PBEsol predicts that a freestanding sheet of MoSSe (both in-plane lattice constants changed by +2%) has an ionization potential of 5.66 eV.
PBE predicts that ordered In$_{0.5}$Al$_{0.5}$Sb [P-4m2] has a volume of 33.1 Å³ per atom.
HSE06+D3(BJ) predicts that MgZnNI [R3m] (under 16 GPa) has a calculated smallest direct gap of 1.147 eV.
PBE gives magnesium tin nitride [Ima2] a volume of 17.4 Å³ per atom.
SevenNet-0 (machine-learned potential) predicts that RuCoAl$_{2}$ [P4/mmm] has a lowest optical phonon at the zone centre (negative if imaginary) of 117.0 cm⁻¹.
LDA gives rock-salt mercury telluride [Fm-3m] a formation energy of -0.20 eV per atom. In the lab, HgTe (F-43m) shows a formation enthalpy of -7.6 kcal/mol (298 K).
HSE03 predicts that a freestanding sheet of TiPtS$_{3}$Se (remark: doubtful) has an ionization potential of 6.40 eV.
PBE predicts that ScInN2 [P4/mmm] (remark: doubtful) has a hole mass (harmonic mean over directions) of 0.530 m_e.
HSE06@PBE gives M'-type yttrium tantalate (under biaxial strain of -2.4% in the (001) plane) a calculated smallest direct gap of 6.317 eV. When unstrained YTaO4 (C2/c) is measured, the band gap is 5.0 eV (transmittance).
PBEsol predicts that Cs$_{2}$AgAsBr$_{6}$ [Fm-3m] has a density of 4.886 g/cm³, a mean distance to the nearest neighbour of 2.893 Å, a lattice constant a of 10.80 Å and a mean distance from the As site to its 6 nearest neighbours of 2.648 Å.
PBE+D3(BJ) gives cadmium chloride [R-3m] (under biaxial strain of +1% in the (0001) plane) a lowest optical phonon at the zone centre (negative if imaginary) of 124.8 cm⁻¹, a mean electronic relative permittivity of 3.456, a long-wavelength refractive index (mean over directions) of 1.859 and a birefringence (extraordinary less ordinary index) of -0.183. In experiments on unstrained CdCl2 (R-3m), the refractive index is 1.714 (at 589 nm, least principal value).
PBE predicts that KNbSe3 [R3m] (remark: without LO-TO splitting) has a highest zone-center phonon frequency of 253 cm⁻¹.
PBE gives tungsten digermanide [I4/mmm] (under biaxial strain of -0.5% in the (100) plane) a lowest optical phonon at the zone centre (negative if imaginary) of 164.0 cm⁻¹.
PBE gives In2AlAsSb2 [P3m1] (-1.6% biaxial strain in the (0001) plane) an energy relative to the unstrained cell of 4.642 meV/atom and a mean in-plane stress, positive in tension of -1.491 GPa.
LDA predicts that zirconium ditelluride [P-3m1] (under biaxial strain of -1% in the (0001) plane) (remark: without LO-TO splitting) has a highest zone-center phonon frequency of 227 cm⁻¹.
LDA gives Bi2OSCl2 [P-4m2] a calculated smallest direct gap of 1.441 eV.
MACE-MPA-0+D3(BJ) (machine-learned potential) predicts that titanium orthosilicate [Cmmm] (uniaxial [100] strain of -2.25%, laterally clamped) has an energy relative to the unstrained cell of 8.092 meV/atom and a uniaxial stress, positive in tension of -13.03 GPa.
HSE06@PBE predicts that ordered AlAs$_{0.25}$P$_{0.25}$Sb$_{0.5}$ [Pm] has a calculated band gap of 1.32 eV.
PET-OMat-S (machine-learned potential) gives AlAgCu2 [P2/m] a volume of 14.1 Å³ per atom.
PBEsol gives ZrSeS [Imma] (lattice fixed to that of SnSeS) a mean distance to the nearest neighbour of 2.602 Å and a mean distance from the Zr site to its 6 nearest neighbours of 2.625 Å.
PBEsol gives Ba2ScTaO6 [P4/mmm] (+1% uniaxial strain along [100]) a volume of 13.9 Å³ per atom.
PBEsol predicts that Pb$_{2}$ZrSnO$_{6}$ [P4mm] has a hole mass (harmonic mean over directions) of 0.992 m_e.
HSE06@PBE predicts that Mg$_{2}$ZnO$_{3}$ [C2/m] (C2/m ordering, 50% unlike pairs) has a calculated band gap of 4.54 eV.
rev-vdW-DF2 gives Al$_{3}$B$_{5}$N$_{8}$ [Pmm2] (under 4.5 GPa) a volume of 9.4 Å³ per atom.